## layered LiCoO2, -1.5% biaxial (11-20) strain at constant perpendicular cell length
BLYP results
remark: without LO-TO splitting
highest zone-center phonon: 573 cm⁻¹
experiment: unstrained LiCoO2 (R-3m): highest zone-centre phonon 594 cm⁻¹ (powder, Raman mapping)

## C15 YIr2 (space group #227)
DFT-PBEsol results
remark: without LO-TO splitting
highest zone-center phonon: 225 cm⁻¹

## ZrTiO4 (space group #65), sheared by +3% between the [100] and [010] axes
rigid-ion Morse (force field) results
remark: without LO-TO splitting
highest zone-center phonon: 910 cm⁻¹
experiment: unstrained ZrTiO4 (zirconium titanate, Zr/Ti disordered, Pbcn): highest zone-centre phonon 790 cm⁻¹ (powder, Raman spectroscopy)

## BiInSe2Te (space group #160)
PET-OMAD-S+D3(BJ) (machine-learned potential) results
remark: without LO-TO splitting
highest zone-center phonon: 208 cm⁻¹

## MoS2, atomically thin sheet
REBO (force field) results
remark: without LO-TO splitting
highest zone-center phonon: 503 cm⁻¹

## w-BN (space group P63mc)
DFT-PBE results
remark: without LO-TO splitting
highest zone-center phonon: 1114 cm⁻¹
experiment: BN (hexagonal, AA' stacking, P63/mmc): highest zone-centre phonon 1366 cm⁻¹ (Raman spectroscopy)

## wurtzite ZnS
DFT-PBE results
remark: without LO-TO splitting
highest zone-center phonon: 322 cm⁻¹
experiment: ZnS (F-43m): highest zone-centre phonon 277 cm⁻¹ (Raman scattering at room temperature)

## Y2CoTiO6 (space group #225)
PET-OMat-S (machine-learned potential) results
remark: without LO-TO splitting
highest zone-center phonon: 864 cm⁻¹

## Ge4Si (space group I-4m2)
DFT (LDA) results
remark: without LO-TO splitting
highest zone-center phonon: 406 cm⁻¹

## hexagonal close-packed Ti, -1.6% biaxial strain parallel to (0001)
EAM (force field) results
remark: without LO-TO splitting
highest zone-center phonon: 289 cm⁻¹

## MoOS (space group #216), sheared by +5.4% between the [001] and [110] axes
DFT-PBE results
remark: without LO-TO splitting
highest zone-center phonon: 391 cm⁻¹

## InSe, atomically thin sheet
DFT-PBEsol results
remark: without LO-TO splitting
highest zone-center phonon: 226 cm⁻¹

## CdZn3O4 (space group #215)
DFT-PBEsol results
remark: without LO-TO splitting
highest zone-center phonon: 510 cm⁻¹

## rutile TiO2 (space group #136), +3% biaxial strain parallel to (100)
DFT (LDA) results
remark: without LO-TO splitting
highest zone-center phonon: 797 cm⁻¹
experiment: unstrained TiO2 (rutile, P42/mnm): highest zone-centre phonon 826 cm⁻¹ (Raman)

## YCl3, atomically thin sheet, biaxially strained in plane by +1.5%
PET-OMAD-S (machine-learned potential) results
remark: without LO-TO splitting
highest zone-center phonon: 294 cm⁻¹

## MnZn3 (space group #221)
DFT-PBEsol results
remark: not the ground state; without LO-TO splitting
highest zone-center phonon: 248 cm⁻¹